Calculated properties

Hf₄La₂O₁₁ [R-3c] by r2SCANh → formation energy from the elements -3.80 eV/atom
Al₂Pt₄Sc₃ [P-62m] by r2SCAN → formation energy from the elements -1.02 eV/atom
CrCo₃NaS₅ [R3m] by r2SCAN → formation energy from the elements -0.79 eV/atom
FeRbO₂ [I-42d] by r2SCAN → formation energy from the elements -1.79 eV/atom
MoFeCsBr₆ [C2] by r2SCAN+U → formation energy from the elements -1.02 eV/atom
Fe3Sb4O6F6 [R3m] by r2SCAN+U → formation energy from the elements -1.98 eV/atom
Pb₃Br₂ClF₃ [Cmme], no spin by r2SCAN → formation energy from the elements -1.91 eV/atom
Hf2N [P-3m1] by r2SCAN → formation energy from the elements -1.36 eV/atom
HgAg₂Se₂ [P-3m1] by r2SCAN+rVV10 → formation energy from the elements -0.09 eV/atom
FeCuS₄ [P2₁/c] by PBE → formation energy from the elements -0.28 eV/atom
TlHgN₃O₆ [R3] by r2SCAN → formation energy from the elements -0.31 eV/atom
BeNaP [P2₁3] by r2SCAN+rVV10 → formation energy from the elements -0.41 eV/atom
AlGaTiGe [I-4m2] by r2SCAN → formation energy from the elements -0.37 eV/atom
Ga₈CuSc₂ [P4/mmm] by r2SCAN → formation energy from the elements -0.38 eV/atom
Nb₃SrO₆ [P6₃22] by r2SCAN → formation energy from the elements -2.85 eV/atom
AuLiF₄ [C2/c] by r2SCAN → formation energy from the elements -1.89 eV/atom
VMgCsF₆ [Imma] by r2SCAN+U → formation energy from the elements -3.46 eV/atom
SrBr [Fm-3m] by PBE → formation energy from the elements -1.33 eV/atom
BaCd(SeO4)2 [P321] by r2SCAN → formation energy from the elements -1.40 eV/atom
antifluorite Rb₂O [Fm-3m] by PBE → formation energy from the elements -0.89 eV/atom [experiment: formation enthalpy -339 kJ/mol (298 K, Kubaschewski thermochemical tables)]
Co₂ZnF₆ [P4₂/mnm] by r2SCAN+U → formation energy from the elements -2.44 eV/atom
BeB₄ [Pnnm], no spin by PBE → formation energy from the elements 0.13 eV/atom [experiment: BeB4 (phase not stated): formation enthalpy -20.8 kcal/mol, or -0.18 eV/atom (298 K)]
antifluorite K₂S by r2SCAN+rVV10 → formation energy from the elements -1.27 eV/atom [experiment: formation enthalpy -380.6 kJ/mol (powder, 298.15 K, National Bureau of Standards selected value from evaluated thermochemical measurements)]
Li₂OHI [Pnma] by r2SCAN+rVV10 → formation energy from the elements -1.56 eV/atom